## sinoite (disilicon dinitride oxide)
HSE06@PBE results
calculated E_g^dir: 6.585 eV

## TaSiC2(10-10) surface [P63mc], 8.4 Å film
GGA-PBE results
surface energy γ: 1.55 J m⁻²

## chalcopyrite silver gallium sulfide(110) surface [I-42d], 8.2 Å film
HSE06@PBE results
calculated band gap: 2.66 eV
observed: bulk AgGaS2 (I-42d): band gap 2.7 eV (300 K, thermal gap)

## PtPdF8(100) surface [C2], 10.1 Å film
GGA-PBE results
surface energy γ: 0.41 J m⁻²

## Ni3Sn-type Ti3In
GGA-PBE results
remark: doubtful: it includes the strain energy of another functional's geometry
formation enthalpy: -0.12 eV/atom

## InGa2PAs2 [Imm2], neutral Ga on the P site, 30-atom cell, from the pure elements
GGA-PBEsol results
energy of formation: 2.03 eV

## W2MoSi3Ge3 [C2]
r²SCAN+D3(BJ)-ATM results
energy relative to the composition-weighted average of W2MoSi6 and W2MoGe6 in their C222 forms: 34.20 meV atom⁻¹

## germanium dibromide (GeBr2), atomically thin sheet
GGA-PBEsol results
length of lattice vector a: 3.970 Å
⟨d_NN⟩: 2.796 Å
distance between the outermost atomic planes: 3.201 Å
Br–neighbour distance averaged over the 3 closest atoms: 2.796 Å

## 2H-silver(0001) surface, 7.2 Å film
GGA-PBE results
surface energy γ: 0.76 J m⁻²
observed: Ag (Fm-3m): mean surface energy 1.14 J/m²

## NaCl-type holmium bismuthide
GGA-PBEsol results
avg. Fermi velocity v_F: 1.168 10⁵ m/s
largest atomic spin magnetic moment: 3.617 μB
observed: ordered moment 10.3 μB (for Ho, give or take 0.6, at a low temperature, by neutron diffraction, on a single crystal)

## Mo3Al [Immm]
PET-MAD-S 1.6 (machine-learned potential) results
G_H: 103.9 GPa
Hill Young's modulus E_H: 265.4 GPa
ν_H: 0.277
aggregate compressional wave velocity V_P: 6.312 km/s
isotropic aggregate V_S: 3.507 km/s
Debye temperature from elastic wave velocities: 466.7 K

## Al4SiO8(001) surface [C2/m], 14.8 Å film
GGA-PBE results
⟨d_NN⟩: 1.779 Å
film thickness measured between the outermost atomic centers: 14.15 Å
minimum interatomic distance: 1.733 Å

## ordered W0.25Mo0.75Te1.5S0.5 [Pm]
rev-vdW-DF2 results
volume per atom: 23.8 Å³/atom

## ZnSiCS(11-20) surface [R3m], 6.6 Å film
PBEsol+D3(BJ) results
remark: doubtful: it includes the strain energy of another functional's geometry
surface energy γ: 1.49 J m⁻²

## hafnium silicate (HfSiO4) [Cmmm], neutral Si vacancy, 24-atom cell
GGA-PBEsol results
net spin magnetisation per cell: 3.945 μB
largest atomic spin magnetic moment: 0.454 μB

## NbWSSe3 [P3m1], neutral W vacancy, 24-atom cell
r²SCAN+rVV10 results
density of states within about 0.4 eV of the Fermi energy: 0.654 states/eV per atom

## 6H-silicon carbide, Sb-on-Si substitution (site 1 of 3), 16.7% Sb
PBE+D3(BJ) results
net spin magnetisation per cell: 1 μB
largest atomic spin magnetic moment: 0.405 μB

## tin dioxide (SnO2) [P3221], (0001) surface, 8.5 Å film
PBE+D3 results
remark: doubtful: it includes the strain energy of another functional's geometry
surface energy γ: 0.52 J m⁻²

## ordered W0.5Mo0.5OS [P-6m2], under -1% of biaxial strain in the (0001) plane (on the ordered crystal's own axes)
PBE+D3(BJ) results
density of states within about 0.4 eV of the Fermi energy: 0.136 states/eV per atom

## germanium-I
r²SCAN results
K_0: 71 GPa
observed: bulk modulus 77 GPa (diamond cubic)

## In3N2As [Imm2], (100) surface, 3.7 Å film
PET-OMAD-S (machine-learned potential) results
surface energy γ: 0.65 J m⁻²

## ordered Si1.5Ge0.5C(110) surface [C2221], 13.6 Å film
GLLB-SC results
calculated band gap: 1.14 eV

## SrPbHf2Si6O18 [P312]
GGA-PBEsol results
volume per atom: 13.6 Å³/atom

## pyrite-type copper disulfide, neutral S vacancy, 24-atom cell
r²SCAN results
density of states within about 0.4 eV of the Fermi energy: 0.519 states/eV per atom

## ScInAl2O6 [R3], Sn-on-Al substitution (site 1 of 2), 1 in 8
GGA-PBE results
length of lattice vector a: 5.218 Å
lattice parameter c: 13.61 Å
average distance from the dopant site to its 6 nearest neighbors: 2.097 Å
relative change in volume per atom: 3.850 %

## LuNi2B2C [I4/mmm], (100) surface, 5.1 Å film
DFT-LDA results
⟨d_NN⟩: 1.799 Å
film thickness measured between the outermost atomic centers: 3.571 Å
minimum interatomic distance: 1.440 Å

## PtAu4 [R-3m], Pb substituting for Pt, 1 in 7
SevenNet-l3i5 (machine-learned potential) results
substitution energy E_sub: -0.17 eV

## Sn3PbF8 [Pm-3m]
GGA-PBEsol results
direction-averaged hole mass m_h (harmonic mean): 2.842 m_e
G_H: 22.73 GPa
Hill Young's modulus E_H: 62.23 GPa
maximum zone-centre vibrational frequency of the computational cell: 325.6 1/cm
ν_H: 0.369
aggregate compressional wave velocity V_P: 4.261 km/s

## ordered MoTe1.25Se0.75, atomically thin sheet
GGA-PBEsol results
remark: doubtful
E_vac − E_VBM: 5.12 eV

## ordered Mg0.5Hg0.5Se0.5Te0.5(11-20) surface [P3m1], 8.9 Å film
GGA-PBE results
electron affinity (EA): 4.31 eV

## Zr2CN(010) surface [C2/m], 8.2 Å film
RPBE results
E_vac − E_F: 2.41 eV

## fergusonite yttrium niobate [C2/c], Zr-on-Nb substitution, 1 in 4
GGA-PBEsol results
remark: doubtful: the moment doesn't fit the electron count, so bands are partly filled on this k-mesh
net spin magnetisation per cell: 0.889 μB
largest atomic spin magnetic moment: 0.156 μB